Computed values

We ran PBE on CoPtGeSi (space group Pmn21, no. 31) (remark: doubtful: it includes the strain energy of another functional's geometry) and found that its E_form is -0.5 eV atom⁻¹.

When the (010) surface plane of Li2TaNbO6 (space group Amm2, no. 38) (film thickness 13.3 Å) is calculated with MACE-MPA-0 (machine-learned potential), the E_surf is 0.3 J/m2.

When ZrSnGe2O8 (space group C222, no. 21) is calculated with PBEsol, the average volume per atom is 12 A^3/atom.

When the (100) surface plane of ScB2N3 (space group C2/m, no. 12) (film thickness 10.9 Å) is calculated with LDA (remark: doubtful: it includes the strain energy of another functional's geometry), the E_surf is 0.6 J/m2.

We ran PBEsol on the (010) surface plane of In2GaAl2As5 (space group Cm, no. 8) (film thickness 6.2 Å) and found that its ionization potential (IP) is 5.1 eV.

When a neutral O-site vacancy (site 1 of 2) in LaAlO3 (lanthanum aluminate) (space group I4/mcm, no. 140) (relative to the pure elements, supercell of 40 atoms) is calculated with PBE, the E_form is 6.1 eV.

We ran r²SCAN on the (100) surface plane of CoNiAl2 (space group P21, no. 4) (film thickness 9.1 Å) and found that its DOS within ~0.2 eV of EF is 0.545 states/eV per atom.

When a sheet of beta-GaS (space group P63/mmc) (3 layers) is calculated with PBE+D3(BJ), the mh* (harmonic average over directions) is 4.881 mₑ.

We ran TPSS on B2 BeCo and found that its magnetic moment is 0.2 μB per atom.

We ran r²SCAN on a Fe-on-Co substitution in C15 ZrCo2 (space group Fd-3m, no. 227) (1-in-16 replacement) (remark: doubtful: the cells may be in different spin or electronic states, so their differences needn't come from the stated change) and found that its DOS within ~0.4 eV of EF is 0.901 states/eV per atom and its net spin magnetic moment per cell is 17.36 μB.

We ran r2SCAN+rVV10 on the (001) surface plane of CrB-type nickel monoboride (film thickness 10.4 Å) and found that its work function φ is 5.3 eV.

When the (10-10) surface plane of LaNiZn (space group P-62m, no. 189) (film thickness 12.3 Å) is calculated with r2SCAN+rVV10, the work function φ is 2.8 eV.

We ran PBE on the (110) surface plane of diamond-cubic germanium (space group Fd-3m, no. 227) (H-passivated thin film, t = 10.0 Å) and found that its surface formation energy with respect to the bulk and H2 molecules is 0.357 J/m2.

We ran WC on the (11-20) surface plane of Ga2AlN3 (space group P3m1, no. 156) (film thickness 6.4 Å) and found that its calculated minimum direct band gap is 1.904 eV. When Ga2AlN3 (alloy, P63mc) is measured, the band gap is 4.09 eV (film, photoluminescence peak).

We ran PBE on the (100) surface plane of rutile titanium dioxide (space group P42/mnm, no. 136) (film thickness 13.9 Å) and found that its E_surf is 0.6 J/m2. Experiment gives TiO2 (rutile, P42/mnm) a mean surface energy of 2.2 J/m² (calorimetry).

We ran LDA on the (100) surface plane of tetragonal zirconium oxysulfide (film thickness 9.0 Å) and found that its ionization potential (IP) is 6.3 eV.

We ran LDA on a two-dimensional crystal of MoSTe (space group Cm, no. 8) (3-layer stack) (remark: doubtful) and found that its ionization potential (IP) is 5.1 eV.

When a two-dimensional crystal of GaAlO3 (space group R3m, no. 160) (1L) is calculated with MS2, the calculated minimum direct band gap is 2.515 eV. In the lab, GaAlO3 (alloy, R-3c) shows a band gap of 6.45 eV (film, XPS energy-loss onset).

When InAlGa2As4 (space group P-42m, no. 111) is calculated with PET-OMat-S (machine-learned potential), the average volume per atom is 25 A^3/atom.

We ran PBE on SiGe (space group P21) and found that its E_form is 0.0 eV atom⁻¹.

When a two-dimensional crystal of Bi2PCl2I (space group Pmn21, no. 31) (2-layer stack) is calculated with LDA, the ionization potential (IP) is 5.3 eV.

When a Sb-on-Se substitution (site 1 of 2) in KNaLi2Se2 (space group P4mm, no. 99) (1-in-8 replacement) is calculated with r2SCAN+D3(BJ), the net spin magnetic moment per cell is 1 μB and the highest spin moment of any atom is 0.271 μB.

We ran PBE on the (100) surface plane of YSc2Al2N5 (space group C2/m, no. 12) (film thickness 13.8 Å) and found that its E_surf is 2.6 J/m2.

When Pb2AlTaO6 (space group Fm-3m, no. 225) is calculated with PBEsol, the average volume per atom is 12 A^3/atom.

We ran PBE on a neutral Al vacancy in Ga3AlAs4 (space group P3m1) (32-atom cell) and found that its avg. 1NN radial relaxation around the defect (+ outward, − inward) is -0.134 Å and its largest atomic shift in the host crystal is 0.234 Å.

We ran LAK on the (11-20) surface plane of SnGe2S3 (space group P3m1, no. 156) (film thickness 3.8 Å) and found that its conduction band minimum below the vacuum level is 3.6 eV.

We ran PBEsol on HfWN2O2 (space group C2/m, no. 12) (remark: doubtful) and found that its E_form is -1.8 eV atom⁻¹.

When the (11-20) surface plane of TiMoN2 (space group P-6m2, no. 187) (film thickness 8.5 Å) is calculated with PBEsol, the work function φ is 4.1 eV.

We ran r2SCAN+rVV10 on an Ag-on-Cu substitution in CuS (copper(II) sulfide) (space group P42/mmc, no. 131) (1-in-16 replacement) (remark: doubtful: it includes the strain energy of another functional's geometry) and found that its ΔE_sub is 0.4 eV.

We ran SevenNet-l3i5+D3(BJ) (machine-learned potential) on MgTiO3 (magnesium titanate) (space group C2/m, no. 12) and found that its E_form is -3.0 eV atom⁻¹. Measurements on MgTiO3 (geikielite, R-3) find a formation enthalpy of -1572.6 kJ/mol, or -3.2598 eV/atom (298.15 K).

We ran LDA on an As-on-Si substitution in TiGeSi (space group F222, no. 22) (1-in-12 replacement) and found that its DOS within ~0.4 eV of EF is 0.357 states/eV per atom.

We ran PBEsol on Ge2BiSbTe5 (space group Cm) and found that its unit-cell edge length a is 13.46 Å, its lattice parameter b is 6.052 Å, its lattice constant c is 9.488 Å, its ρ_calc is 6.709 g/cm3, its average nearest-neighbor distance ⟨dNN⟩ is 2.855 Å and its angle β between the conventional lattice vectors a and c is 134.5 deg.